Calculated properties

We ran GGA-PBE on Sb substituting for Ge in Sn2GeSi (R3m) (25% Sb) and found that its density of states N(E) averaged over approximately EF ± 0.4 eV is 0.245 states/eV per atom.
Experiment gives the (001) surface of TaC (Fm-3m) a work function of 4.3 eV ((001) face, experiment quoted from Aizawa). We ran LDA on a (001)-oriented rock-salt tantalum monocarbide surface (Fm-3m) (thickness t = 9.0 Å) and found that its E_vac − EF is 3.69 eV.
When a sheet of SnF4 (I4/mmm) (3 layers) is calculated with HSE06@PBE, the ionisation energy is 12.61 eV.
We ran GGA-PBE on a (100)-oriented ThCr2Si2-type BaPd₂As₂ surface (thickness t = 8.9 Å) and found that its density of states N(E) averaged over approximately EF ± 0.2 eV is 0.389 states/eV per atom.